Simulation summary

Experiment gives AlN (F-43m) a highest zone-centre phonon of 646 cm⁻¹ (film, infrared spectroscopic ellipsometry). r2SCAN gives 3C-AlN (-2% biaxial strain in the (111) plane) (remark: without LO-TO splitting) a highest phonon wavenumber at q = 0 (without LO–TO splitting) of 701 1/cm.

PET-OMat-S (machine-learned potential) predicts that tetragonal LiCuCl₂ in No. 123 (remark: without LO-TO splitting) has a highest phonon wavenumber at q = 0 (without LO–TO splitting) of 232 1/cm.

SevenNet-0 (machine-learned potential) gives cubic CsMo₂Se₆ in No. 227 (remark: without LO-TO splitting) a highest phonon wavenumber at q = 0 (without LO–TO splitting) of 201 1/cm.

PET-MAD-S 1.6 (machine-learned potential) predicts that rhombohedral KBiO₂ in No. 166 (at 10 GPa) (remark: without LO-TO splitting) has a highest phonon wavenumber at q = 0 (without LO–TO splitting) of 454 1/cm.

MACE-MPA-0 (machine-learned potential) gives Ge2ZrTiO6 in Fm-3m (remark: without LO-TO splitting) a highest phonon wavenumber at q = 0 (without LO–TO splitting) of 837 1/cm.

PBEsol predicts that a two-dimensional crystal of ordered W₀.₅Mo₀.₅S₂ (+1% uniaxial strain in its plane, at right angles to a shortest lattice vector) (remark: without LO-TO splitting) has a highest phonon wavenumber at q = 0 (without LO–TO splitting) of 458 1/cm.

PET-OMat-S (machine-learned potential) predicts that rhombohedral Bi₂RuFeO₆ in No. 146 (remark: without LO-TO splitting) has a highest phonon wavenumber at q = 0 (without LO–TO splitting) of 609 1/cm.

rigid-ion Morse (force field) gives monoclinic ordered Zn₂Sn₀.₅Si₀.₅O₄ in No. 10 (remark: without LO-TO splitting) a highest phonon wavenumber at q = 0 (without LO–TO splitting) of 860 1/cm.

Experimentally, WSSe (P3m1) has a highest zone-centre phonon of 422 cm⁻¹ (film, 1 layer, 10 K, Raman). rev-vdW-DF2 predicts that 2H-WSSe (-1% biaxial strain in the (0001) plane) (remark: without LO-TO splitting) has a highest phonon wavenumber at q = 0 (without LO–TO splitting) of 413 1/cm.

PET-OMat-S (machine-learned potential) gives trigonal Ni₃CoAl₆ in No. 156 (remark: without LO-TO splitting) a highest phonon wavenumber at q = 0 (without LO–TO splitting) of 376 1/cm.

MACE-MPA-0 (machine-learned potential) predicts that trigonal CuZn₃O₄ in No. 156 (remark: without LO-TO splitting) has a highest phonon wavenumber at q = 0 (without LO–TO splitting) of 491 1/cm.

PET-OMat-S (machine-learned potential) predicts that orthorhombic CaVCrO₄ in No. 74 (remark: without LO-TO splitting) has a highest phonon wavenumber at q = 0 (without LO–TO splitting) of 640 1/cm.

In the lab, GaP (F-43m) shows a highest zone-centre phonon of 364.2 cm⁻¹ (far-infrared ellipsometry). PBEsol predicts that rhombohedral GaP in No. 166 (remark: without LO-TO splitting) has a highest phonon wavenumber at q = 0 (without LO–TO splitting) of 458 1/cm.

In experiments on unstrained Ge (4-layer polytype, P63/mmc), the highest zone-centre phonon is 299 cm⁻¹ (powder, Raman). PBEsol gives hexagonal-diamond Ge (+2.4% uniaxial strain along [11-20]) (remark: without LO-TO splitting) a highest phonon wavenumber at q = 0 (without LO–TO splitting) of 283 1/cm.

MACE-MPA-0 (machine-learned potential) predicts that monoclinic FeNiB in No. 8 (remark: without LO-TO splitting) has a highest phonon wavenumber at q = 0 (without LO–TO splitting) of 520 1/cm.

LDA gives tetragonal ordered SnZr₀.₅Ti₀.₅O₃ in No. 99 (remark: without LO-TO splitting) a highest phonon wavenumber at q = 0 (without LO–TO splitting) of 845 1/cm.